Calculations on Rb4Ta3NbO12 in Im-3m with HSE06 yield a volume of 13.1 Å³/atom.

Calculations on NaLiZnS₂ in P3m1 with PBEsol yield a volume of 17.9 Å³/atom.

Calculations on Y₂Co₂In in Immm with r2SCAN yield a volume of 20.6 Å³/atom.

Calculations on LiBa₄Bi₃O₁₂ in Im3̄m (+1% axial strain in the [111] direction) with MACE-MPA-0 (machine-learned potential) yield a volume of 16.1 Å³/atom.

Calculations on In2GeCl6 in P-3m1 with SCAN+rVV10 yield a volume of 25.2 Å³/atom.

With MACE-MPA-0 (machine-learned potential), we obtain for Rh₃Ru₅ in P2/m (pressurized to 4 GPa) a volume of 13.9 Å³/atom.

With r2SCAN+SOC, we obtain for CsHI₂ in I4/mcm a volume of 42.9 Å³/atom.

Calculations on Ba3SrNi2As2O12 in P-4m2 with r2SCAN yield a volume of 11.8 Å³/atom.

With optPBE-vdW, we obtain for AgCu3Au3In in P-6m2 (at 3 GPa) a volume of 16.3 Å³/atom.

Calculations on ordered Mg₀.₅Cd₀.₅GeO₂ in Pmm2 with SevenNet-0+D3(BJ) (machine-learned potential) (remark: doubtful: it relaxed to a cell whose proportions differ from the given one's by over 8%) yield a volume of 13.8 Å³/atom.

With PET-OMAD-S (machine-learned potential), we obtain for In4PAsSb2 in Ama2 a volume of 30.5 Å³/atom.

With rVV10, we obtain for CCl₃F₃Si in C2/m (pressurized to 6 GPa) a volume of 16.1 Å³/atom. Experiment gives CCl3F3Si (C2/m) at ambient pressure a volume of 21.24 Å³/atom (diffraction).

With HSE06, we obtain for cubic Laves phase PuRh₂ a volume of 17.4 Å³/atom. In the lab, it shows a volume of 17.49 Å³/atom (diffraction).

Calculations on La₄RhAu₂In in R3̄m with r2SCAN yield a volume of 26.7 Å³/atom.

With MACE-MPA-0 (machine-learned potential), we obtain for Fe₃AlInSi₃ in P1̄ ((001) in-plane biaxial strain of +2%) a volume of 13.3 Å³/atom.

Calculations on In4GaP4Bi in R3m (-3% biaxial strain in the (0001) plane) with PBEsol yield a volume of 25.5 Å³/atom.

Calculations on ordered GaP₀.₂₅As₀.₂₅Sb₀.₅ in Amm2 (pressurized to 0.5 GPa) with r2SCAN yield a volume of 24.8 Å³/atom.

With r2SCAN+SOC, we obtain for Zr4NbN4 in I4/m a volume of 13.0 Å³/atom.

With r2SCAN, we obtain for SrAlB2O6 in R-3 a volume of 10.8 Å³/atom.

With SG4, we obtain for TaV₂Si₆ in C222 a volume of 13.1 Å³/atom.

With r2SCAN, we obtain for ScInGaAlAs₄ in Pm (pressurized to 1 GPa) a volume of 25.2 Å³/atom.

Calculations on Sn4PbSe5 in I4/m (-1.2% uniaxial strain along [100]) with PET-MAD-S 1.6 (machine-learned potential) yield a volume of 27.7 Å³/atom.

With r2SCAN, we obtain for MoCo in Pnma a volume of 12.7 Å³/atom.

Calculations on Lu₆TeO₁₂ in R3̄ with HSE06 yield a volume of 13.0 Å³/atom.

With PBEsol, we obtain for Zr2TiSi2 in P4/mbm a volume of 17.2 Å³/atom.

With r2SCAN, we obtain for Hf₇AlC₂N₂ in Pmm2 (pressurized to 8 GPa) a volume of 14.7 Å³/atom.

Calculations on Ge₈H₂₄N₆NiO₄ in P1̄ with LDA+U yield a volume of 10.8 Å³/atom.

With EAM (force field), we obtain for TiAu₄ in I4/m a volume of 17.4 Å³/atom.

With PBEsol, we obtain for TiIrRhGa in I-4m2 a volume of 14.0 Å³/atom.

Calculations on SbAsTe₃ in Pm (Pm site ordering, fraction of unlike pairs = 67%) with PBEsol yield a volume of 31.2 Å³/atom.

With r2SCAN, we obtain for ordered KPbAs₀.₅Sb₀.₂₅P₀.₂₅ in Cm a volume of 34.1 Å³/atom.

With LDA, we obtain for C2H5NO2 in P1 (at 4 GPa) a volume of 6.2 Å³/atom. Measurements on C2H5NO2 (P1) at ambient pressure find a volume of 7.79 Å³/atom (290 K, diffraction).